Calculations on zinc-blende boron monophosphide (+2% strain applied along the [110] axis) with PBEsol yield a theoretical lowest direct band-gap energy E_dir of 3.131 eV. In experiments on BP (F-43m), the smallest direct gap is 4.25 eV (film, photo- and electroreflectance). Calculations on Au₃Ni (I4/mmm, tetragonal) with HISS yield a theoretical E_gap of 0.0 eV. With LAK, we obtain for HfZrS3Te (P3m1) (+1.5% biaxial strain in the (0001) plane, other dimensions held) a DOS within ~0.2 eV of EF of 0.171 states/eV per atom. With HSEsol, we obtain for Mg2YSi2 (P4/mmm) (-1.6% biaxial strain in the (001) plane) a lowest Γ-point phonon frequency excluding acoustic modes (imaginary reported as negative) of 161.5 cm⁻¹.